* S₂Sc₃ [R3̄m, no. 166]: PET-OMat-S (machine-learned potential) (remark: without LO-TO splitting) top optical phonon 326 cm⁻¹
* CGe₃SnTi₃ [P3m1, no. 156]: DFT (r2SCAN) (remark: without LO-TO splitting) top optical phonon 720 cm⁻¹
* Ga₃Ir₂Pd [P4/mmm, no. 123], under +3% shear between [100] and [001]: DFT-PBEsol (remark: without LO-TO splitting) top optical phonon 248 cm⁻¹
* YPd2Al3 [P6/mmm], +1.5% biaxial strain in the (10-10) plane: DFT (r2SCAN) (remark: without LO-TO splitting) top optical phonon 449 cm⁻¹
* Lu₂O₅Sr₃Te [P4/mmm, no. 123]: DFT-PBEsol (remark: without LO-TO splitting) top optical phonon 706 cm⁻¹
* Nb₃Ru [Fm3̄m, no. 225], under 10 GPa: DFT-PBEsol (remark: without LO-TO splitting) top optical phonon 247 cm⁻¹
* LiTaTe₂ [P6₃/mmc, no. 194]: hybrid DFT (HSE06) (remark: without LO-TO splitting) top optical phonon 343 cm⁻¹
* RbH [P63/mmc]: DFT (r2SCAN) (remark: without LO-TO splitting) top optical phonon 785 cm⁻¹
* K2Cu2SSe [Amm2]: DFT-PBEsol (remark: without LO-TO splitting) top optical phonon 416 cm⁻¹
* AgInSn₂ [P4/mmm, no. 123]: WC (remark: without LO-TO splitting) top optical phonon 118 cm⁻¹
* AlAs₂NSb₂ [P3m1, no. 156]: DFT (LDA) (remark: without LO-TO splitting) top optical phonon 405 cm⁻¹
* TiZn₂Zr [Fm3̄m, no. 225]: hybrid DFT (HSE06) (remark: without LO-TO splitting) top optical phonon 230 cm⁻¹
* 2H-tungsten disulfide [P6₃/mmc, no. 194], under +1.12% shear between [112̄0] and [0001]: HSE06+D3 (remark: without LO-TO splitting) top optical phonon 460 cm⁻¹ [experiment: WS2 (P63/mmc): highest zone-centre phonon = 438 cm⁻¹ (at 300 K, by infrared reflectance, on a pressed pellet)]
* PbSe2 [Pa-3], +2.4% biaxial strain in the (111) plane: GFN1-xTB (tight binding) (remark: without LO-TO splitting) top optical phonon 295 cm⁻¹
* BiLiZr [P4/nmm, no. 129]: HSEsol (remark: without LO-TO splitting) top optical phonon 302 cm⁻¹
* Au₉LiPd₂ [P3̄m1, no. 164]: HISS (remark: without LO-TO splitting) top optical phonon 279 cm⁻¹
* Ag₆AsPS₈ [Pm, no. 6]: DFT-PBEsol (remark: without LO-TO splitting) top optical phonon 500 cm⁻¹
* BaCaF₄ [Cmcm, no. 63]: PET-MAD-S 1.6 (machine-learned potential) (remark: without LO-TO splitting) top optical phonon 521 cm⁻¹
* AsBrCl₂ [P1, no. 1], under 8 GPa: rVV10 (remark: without LO-TO splitting) top optical phonon 321 cm⁻¹
* 1T-vanadium disulfide, uniaxial [112̄0] strain of +1.2%: HSE06+D3(BJ) (remark: without LO-TO splitting) top optical phonon 439 cm⁻¹ [experiment: unstrained VS2 (P-3m1): highest zone-centre phonon = 390 cm⁻¹ (powder, 5 K, far-infrared absorption in a CsI pellet)]
* AgCdSr₂ [Amm2, no. 38], lattice fixed to that of Sr₂AgZn: PET-OMAD-S (machine-learned potential) (remark: without LO-TO splitting) top optical phonon 138 cm⁻¹
* La2GaFeO6 [R-3]: DFT-PBEsol (remark: not the ground state; without LO-TO splitting) top optical phonon 676 cm⁻¹
* Bi₂S₆Sr [P3̄1m, no. 162]: SevenNet-l3i5 (machine-learned potential) (remark: without LO-TO splitting) top optical phonon 264 cm⁻¹
* CdHgTe₃Zn [Imm2, no. 44]: DFT-PBEsol (remark: without LO-TO splitting) top optical phonon 173 cm⁻¹